First-principles data

Compound	Symmetry	Case	lab value	Theory	Remark	Result
rhombohedral Ga5N2P2As	No. 160	(11-20) face, 7.2-Å-thick slab	-	DFT-PBE	doubtful: it includes the strain energy of another functional's geometry	surface energy 0.26 J/m2
cubic Pt2CuZn	No. 225	(110) face, 8.5-Å-thick slab	-	DFT-PBE	-	work function 5.06 eV
alpha-germanium(II) selenide	-	2D sheet, 2L	GeSe (orthorhombic (GeS-type, Pnma)): ionisation energy 5.47 eV (photoemission)	rev-vdW-DF2	-	ionization energy 4.70 eV
tetragonal InSiGeNbO8	No. 119	-	-	SevenNet-l3i5+D3(BJ) (machine-learned potential)	-	formation energy -2.14 eV/atom